Computed values

## Ni3Si2 (space group Cmcm)
DFT-PBEsol results
atomic volume: 11.1 Å^3/atom

## LiMgPtAl (space group F-43m)
DFT (r2SCAN) results
atomic volume: 14.9 Å^3/atom

## tetragonal Sc3AgN (space group I4/mcm)
DFT (r2SCAN) results
atomic volume: 17.1 Å^3/atom

## TbTaO4 (space group P2/c)
DFT (r2SCAN) results
atomic volume: 12.3 Å^3/atom

## triclinic Cu7Zn4Si (space group P-1)
DFT (r2SCAN) results
atomic volume: 12.2 Å^3/atom

## orthorhombic SiTe (space group Cmc2_1)
optB86b-vdW results
atomic volume: 28.2 Å^3/atom

## TiCoNi2 (space group P4/mmm)
DFT (r2SCAN) results
atomic volume: 11.4 Å^3/atom

## tetragonal AlAsO4 (space group I-4)
r2SCAN+rVV10 results
atomic volume: 15.7 Å^3/atom
observed: volume = 13.29 Å³/atom (diffraction)

## hexagonal Hf3N2 (space group P6_3mc)
DFT (r2SCAN) results
atomic volume: 13.9 Å^3/atom

## CuGa5O8 (space group F-43m)
r2SCANh results
atomic volume: 10.2 Å^3/atom

## rhombohedral CoPtO2 (space group R-3m)
DFT (r2SCAN) results
atomic volume: 10.2 Å^3/atom

## tetragonal Sr5SeS4 (space group I4/mmm)
DFT (r2SCAN) results
atomic volume: 28.3 Å^3/atom

## cubic Mg3ZnS4 (space group P-43m)
r2SCAN+rVV10 results
atomic volume: 21.7 Å^3/atom

## tetragonal Fe5CoGa2 (space group P-4m2)
DFT (r2SCAN) results
atomic volume: 12.0 Å^3/atom

## rhombohedral Sr3Sb2Te2S4 (space group R-3m)
r2SCAN+rVV10 results
atomic volume: 28.6 Å^3/atom

## hexagonal TiMoN2 (space group P-6m2)
DFT (r2SCAN) results
atomic volume: 9.8 Å^3/atom

## LaLu31O32(O2)16 (space group Cm)
DFT (r2SCAN) results
atomic volume: 12.2 Å^3/atom

## Pt2InSb (space group P-6m2)
DFT (r2SCAN) results
atomic volume: 20.4 Å^3/atom

## tetragonal In2SbP (space group I-42d)
r2SCAN+rVV10 results
atomic volume: 29.7 Å^3/atom

## orthorhombic Lu2Ni2Zn (space group Immm)
DFT (r2SCAN) results
atomic volume: 17.2 Å^3/atom

## tetragonal CeRu2Si2 (space group I4/mmm)
DFT (r2SCAN) results
atomic volume: 17.1 Å^3/atom
observed: volume = 17.15 Å³/atom (diffraction)

## CsCdAuS2 (space group Cmme)
DFT (r2SCAN) results
atomic volume: 28.8 Å^3/atom
observed: volume = 27.93 Å³/atom (diffraction)

## orthorhombic SrTeO4 (space group Pbcn)
hybrid DFT (HSE06) results
atomic volume: 15.4 Å^3/atom
observed: volume = 15.40 Å³/atom (295 K, diffraction)

## tetragonal YCu9Sn2 (space group P4/mbm)
DFT (r2SCAN) results
atomic volume: 14.5 Å^3/atom